Computed values

At the DFT (r2SCAN) level, rhombohedral NaAuF2 (sodium gold fluoride) in R-3m, #166 shows a calculated band gap of 1.9 eV. According to DFT (r2SCAN), LuPd2Al in Fm-3m has a calculated band gap of 0.0 eV. According to DFT (r2SCAN), cubic intermetallic W3Pt in Pm-3n, #223 has a calculated band gap of 0.0 eV. According to r2SCAN+rVV10, orthorhombic Li2CdSiS4 in Pmn21, #31 has a calculated band gap of 3.2 eV. In the lab, it shows a band gap of 3.76 eV. According to DFT (r2SCAN), tetragonal Mn2NbGe (manganese niobium germanide) in I4/mmm, #139 has a calculated band gap of 0.0 eV. According to r2SCAN+rVV10, KLiI2 in P63/mmc has a calculated band gap of 4.4 eV. According to hybrid DFT (HSE06), ZrRuTe in F-43m has a calculated band gap of 1.8 eV. According to DFT (r2SCAN), orthorhombic LiZrCoH5 (lithium zirconium cobalt hydride) in Imm2, #44 has a calculated band gap of 0.0 eV. According to hybrid DFT (HSE06), rhombohedral YCu3Te3 (yttrium copper telluride) in R-3, #148 has a calculated band gap of 1.2 eV. When YCu3Te3 (trigonal, P-3) is measured, the band gap is 0.72 eV (thermal gap from conductivity). According to hybrid DFT (HSE06), cubic Cs2LuAuI6 (cesium lutetium gold iodide) in Fm-3m, #225 has a calculated band gap of 1.8 eV. At the DFT (PBEsol) level, rhombohedral SrYS2 (strontium yttrium sulfide) in R-3m, #166 shows a calculated band gap of 0.0 eV. According to hybrid DFT (HSE06), monoclinic PtGaSe (platinum gallium selenide) in P21/c, #14 has a calculated band gap of 0.6 eV. According to hybrid DFT (HSE06), monoclinic KGeIF2 in P21/m, #11 has a calculated band gap of 4.0 eV. At the r2SCAN+rVV10 level, cubic Ag3CuBr4 (silver copper bromide) in Pm-3m, #221 shows a calculated band gap of 0.5 eV. At the hybrid DFT (HSE06) level, monoclinic AgCdI3 (silver cadmium iodide) in Cc, #9 shows a calculated band gap of 2.9 eV. At the hybrid DFT (HSE06) level, triclinic NbOBr2 in P-1, #2 shows a calculated band gap of 1.8 eV. According to DD-r2SCANH with spin-orbit coupling, rhombohedral CaTeCl6 in R-3, #148 has a calculated band gap of 4.3 eV. According to hybrid DFT (HSE06), BeCN2 in Cmc21 has a calculated band gap of 2.0 eV. According to hybrid DFT (HSE06), rhombohedral NbTcO6 (niobium technetium oxide) in R3, #146 has a calculated band gap of 2.7 eV. At the hybrid DFT (HSE06) level, monoclinic ZnSiSbAs in Cc, #9 shows a calculated band gap of 1.5 eV. According to hybrid DFT (HSE06), CaSiH6 in R-3m has a calculated band gap of 2.6 eV. According to r2SCAN+rVV10, triclinic Sm3(BO3)S3 in P-1, #2 (remark: 4f levels left out) has a calculated band gap of 1.8 eV. At the HSE06+D3 level, trigonal GaNH2 in P3m1, #156 shows a calculated band gap of 5.0 eV. According to GW (G0W0@r2SCAN), HgAsO3 in P-31m (start: r²SCAN) has a calculated band gap of 3.4 eV. At the hybrid DFT (HSE06) level, orthorhombic Na2BeI4 (sodium beryllium iodide) in Fddd, #70 shows a calculated band gap of 4.6 eV. At the r2SCAN+U level, rhombohedral CaFeO3 (calcium iron oxide) in R-3c, #167 shows a calculated band gap of 0.0 eV. According to hybrid DFT (HSE06), rhombohedral CaHf(BO3)2 in R-3, #148 has a calculated band gap of 7.0 eV. According to hybrid DFT (HSE06), hexagonal intermetallic RbK2Bi in P63/mmc, #194 has a calculated band gap of 0.4 eV. According to hybrid DFT (HSE06), monoclinic Cu2ZrCl6 (copper zirconium chloride) in C2/m, #12 has a calculated band gap of 3.2 eV. At the DFT (PBEsol) level, orthorhombic LiSnAsTe in Pca21, #29 shows a calculated band gap of 0.9 eV. At the hybrid DFT (HSE06) level, rhombohedral YAuO2 (yttrium gold oxide) in R-3m, #166 shows a calculated band gap of 3.6 eV. According to DFT (r2SCAN), AcAu5In in I-4m2 has a calculated band gap of 0.0 eV.